We ran DFT-LDA on alpha-MoO3 and found that its average volume per atom is 11.9 Å³/atom. As measured, it has a volume of 12.68 Å³/atom (diffraction).

We ran MACE-MPA-0 (machine-learned potential) on zinc-blende AlAs and found that its average volume per atom is 23.4 Å³/atom. Measurements on AlAs (F-43m) find a volume of 22.67 Å³/atom (diffraction).

We ran GGA-PBE on B2 CoFe (Pm-3m) and found that its average volume per atom is 11.5 Å³/atom. When it is measured, the volume is 11.66 Å³/atom (diffraction).

We ran DFT-LDA on LaSi2 (Fddd) and found that its average volume per atom is 20.7 Å³/atom.

When AlOCl (Pmmn) is calculated with r2SCAN+D3(BJ), the average volume per atom is 14.6 Å³/atom. In the lab, AlOCl (Pmmn) shows a volume of 16.71 Å³/atom (diffraction).

We ran MACE-MPA-0 (machine-learned potential) on the scandium vanadium aluminum arsenide ScVAlAs (Pmn2_1) and found that its average volume per atom is 16.7 Å³/atom.

We ran SevenNet-l3i5+D3(BJ) (machine-learned potential) on Sn2HfS2Se4 (Cm) and found that its average volume per atom is 24.4 Å³/atom.

We ran GGA-PBEsol on ordered Ga0.5Al0.5P (P3m1) and found that its average volume per atom is 20.3 Å³/atom.